DFT results

1. (1 1 0) monoclinic hafnium dioxide surface (P2_1/c, #14), 3.6 Å thin film: HSE06 hybrid DFT calculated minimum direct energy gap 5.549 eV [lab value: bulk HfO2 (monoclinic, P21/c): smallest direct gap 5.61 eV (powder, 300 K, diffuse reflectance)]
2. ordered Ba0.75Sr0.25Si2 (P-3m1, #164): r2SCAN meta-GGA E_f -0.4 eV per atom
3. ordered Ge0.2Si0.8 (I4_1/amd, #141), tin atom occupying a germanium lattice site (Sn_Ge), 1 out of 10: DFT-LDA calculated largest spacing between adjacent energy levels near the Fermi level 0.362 eV, calculated electronic gap between occupied and empty levels 0.362 eV [lab value: Ge0.2Si0.8 (alloy, amorphous): optical gap 1.62 eV (film, hydrogenated (a-Si1-xGex:H), glow discharge)]
4. ordered CuCNSe0.5S0.5 (Cm, #8): PET-OMAD-S (machine-learned potential) V/N 18 Å³ per atom
5. (0 0 1) MgGaAs surface (C2, #5), 15.0 Å thin film: PET-OMAD-S (machine-learned potential) surface formation energy 0.3 J/m^2
6. La5Sn2O12 (C2/m, #12), thallium atom occupying a tin lattice site (Tl_Sn), 1 out of 4: vdW-DF2 mean density of states in a window of roughly ±0.4 eV centred on E_F 0.955 states/eV per atom
7. Ni13Al3 (Amm2, #38), silicon atom occupying an aluminum lattice site (Si_Al) (next to 2 Al and 10 Ni), 1 out of 6: DFT (PBEsol) substitution energy E_sub -0.3 eV
8. AgAl (P3m1): LAK mean density of states in a window of roughly ±0.4 eV centred on E_F 0.281 states/eV per atom
9. BiMoN3 (C2/c, #15): r2SCAN meta-GGA average distance from Bi to its 6 nearest neighbors 2.647 Å
10. NbAu4 (I4/mmm), (101) surface, 11.4 Å film: r2SCAN meta-GGA mean distance to the closest neighbouring atom 2.795 Å, film thickness t from the outermost nuclear positions 11.18 Å, separation of the closest pair of atoms 2.737 Å
11. Tl3CO3F (P6_3/m, #176): r2SCAN+rVV10 calculated largest spacing between adjacent energy levels near the Fermi level 2.881 eV, calculated electronic gap between occupied and empty levels 2.881 eV
12. Ba2Zn2O2SeTe (P3m1, #156), nitrogen atom occupying a selenium lattice site (N_Se), 1 out of 4: r2SCAN meta-GGA mean distance between the dopant and its 3 nearest neighbours 1.960 Å, per-atom volume change ΔV/V_0 -1.175 %